compound	space group	system	measured	functional	remark	result
rhombohedral As3P(10-11)	No. 166	thickness t = 5.4 Å	-	SCAN	-	electron affinity 4.03 eV
monoclinic CoPtAl2(001)	No. 4	thickness t = 14.2 Å	-	DFT-PBEsol	-	E_surf 2.40 J m-2
trigonal In2GaTe2Se	No. 156	-	-	DFT-PBEsol	-	lattice parameter a 4.220 Å; lattice parameter c 10.19 Å
Mg3Au	P63/mmc	(0001) surface, 17.1 Å film	-	AM05	-	WF 3.19 eV
MoO3	P6/mmm	-	MoO3 (orthorhombic layered, Pnma): band gap = 3.0 eV	r²SCANh	-	theoretical E_g 0.77 eV
monoclinic Mg2ZnSi3N6	No. 8	-	-	PBE+D3(BJ)	-	formation energy per atom -0.80 eV/atom
CuSnAs2	I-42d	-	-	DFT-PBE	-	D(E) averaged from about 0.2 eV below to about 0.2 eV above E_F 0.546 states/eV per atom
monoclinic InGaAl2O6	No. 8	neutral O vacancy (next to 2 Al, 1 Ga and 1 In), pure-element reservoirs, 30-atom supercell	-	DFT-PBE	-	formation energy E_f 4.19 eV
tetragonal C	No. 141	(001) biaxial strain, ε_∥ = -1%	unstrained C (diamond): band gap = 5.47 eV (near room temperature)	DFT (r2SCAN)	-	theoretical widest band gap in the vicinity of the Fermi level 4.209 eV; theoretical electronic gap between occupied and empty levels 4.209 eV
monoclinic Si3CGe2	No. 8	B-for-Si substitution (site 2 of 6), 1 out of 18	-	DFT-PBE	-	D(E) averaged from about 0.4 eV below to about 0.4 eV above E_F 0.086 states/eV per atom
tetragonal SrLaCuO4	No. 107	-	-	DFT-PBE	-	D(E) averaged from about 0.4 eV below to about 0.4 eV above E_F 0.248 states/eV per atom
trigonal ordered Mg0.5Cd0.5Se(11-20)	No. 156	thickness t = 8.6 Å	-	HSEsol	-	electron affinity 3.85 eV
tetragonal Cu2Sb	No. 129	neutral Cu vacancy (9-fold site), 24-atom simulation cell	-	DFT (r2SCAN)	-	D(E) averaged from about 0.4 eV below to about 0.4 eV above E_F 0.312 states/eV per atom
cubic perovskite KBiO3	-	-	-	DFT-PBE	doubtful	D(E) averaged from about 0.4 eV below to about 0.4 eV above E_F 0.336 states/eV per atom
orthorhombic ordered CrP0.5As0.5(100)	No. 31	thickness t = 4.7 Å	-	PW91	doubtful	WF 4.75 eV
orthorhombic ordered Ga0.5Al0.5N	No. 21	neutral N interstitial, -1.5% biaxial strain in the (110) plane (cubic {100}), 32-atom supercell	-	HSE06@PBE	-	theoretical electronic gap between occupied and empty levels 1.769 eV; net spin magnetic moment per cell 1 μB; largest local magnetic moment (spin contribution) 0.158 μB
rhombohedral Mg2SnGeO6	No. 146	-	-	rigid-ion Morse (force field)	-	G_VRH 86.60 GPa; polycrystalline Young's modulus (Hill) 222.9 GPa; ω_max(Γ) of the simulation cell 809.6 1/cm; MgGeO3–MgSnO3 mixing energy (R32 endmembers as reference) -3.399 meV atom⁻¹; Poisson's ratio (Hill) 0.287; polycrystalline longitudinal sound velocity 7.402 km s⁻¹
tetragonal Ga2Al2PAs3	No. 115	Pb-for-Ga substitution, 1 in every 8, with +0.5% equibiaxial strain parallel to (001) in the ordered crystal's frame	-	rev-vdW-DF2	-	theoretical widest band gap in the vicinity of the Fermi level 0.639 eV; theoretical electronic gap between occupied and empty levels 0.000 eV
Sc5InN6	C2/m	-	-	PET-OMAD-S+D3(BJ) (machine-learned potential)	without LO-TO splitting	highest Γ-point phonon frequency 637 1/cm
tetragonal FeCoNi(100)	No. 107	thickness t = 4.9 Å	-	EAM (force field)	-	E_surf 2.00 J m-2
ordered W0.5Mo0.5O3	-	Ta-for-W substitution in a sheet, 1 out of 4	-	DFT-PBEsol	doubtful	net spin magnetic moment per cell 0.476 μB; largest local magnetic moment (spin contribution) 0.153 μB
monoclinic Au5Ag(100)	No. 12	thickness t = 14.3 Å	-	MACE-MPA-0 (machine-learned potential)	-	E_surf 0.62 J m-2
TaGe2Sb	R3m	-	-	PET-MAD-S 1.6 (machine-learned potential)	-	formation energy per atom 0.23 eV/atom
rhombohedral CrFeBr6	No. 146	-	-	rev-vdW-DF2	not the ground state	lattice parameter a 6.363 Å; lattice parameter c 18.25 Å; density 4.571 g/cm³; mean NN distance 2.509 Å; average layer-to-layer distance 6.085 Å